Calculated properties

formula & space group & system & expt. & method & remark & result \\
\hline
GeSiO4 & C2 & -1.2% uniaxial strain along [100] & - & PBE & - & E_strain 0.581 meV/atom; stress along the uniaxial loading direction (positive for tension) -0.716 GPa \\
ZnGeN2 & R3m & - & ZnGeN2 (Pna21): highest zone-centre phonon = 785.9 cm⁻¹ (single crystal, polarized micro-Raman) & PET-OMat-S (machine-learned potential) & without LO-TO splitting & highest Γ-point phonon frequency 734 1/cm \\
4H-GeC & P63mc & -1% biaxial strain in the (0001) plane & - & GFN1-xTB (tight binding) & - & electron band mass 0.36 m0 \\
GeSi4C5 & I-4m2 & - & - & GFN1-xTB (tight binding) & - & calculated smallest valence-to-conduction band gap at the same k-point 2.292 eV \\
HfZrGe2O8 & C2/m & - & - & SevenNet-0 (machine-learned potential) & - & average volume per atom 11.7 Å^3/atom \\
cuprite (Cu2O) & - & +1.5% uniaxial strain along [111] & unstrained Cu2O (Pn-3m): band gap = 2.17 eV (0 K, direct) & r2SCAN & - & calculated energy gap 0.80 eV \\
monoclinic Li2CO3 & - & +0.8% biaxial strain in the (001) plane & - & PBEsol & - & distance from O to its farthest first-shell neighbor 1.302 angstrom; strain along the (001) plane normal -1.357 % \\
NaLiTa2Se6 & Cmmm & - & - & r2SCAN & - & density of states within about 0.2 eV of the Fermi energy 0.200 states/eV per atom \\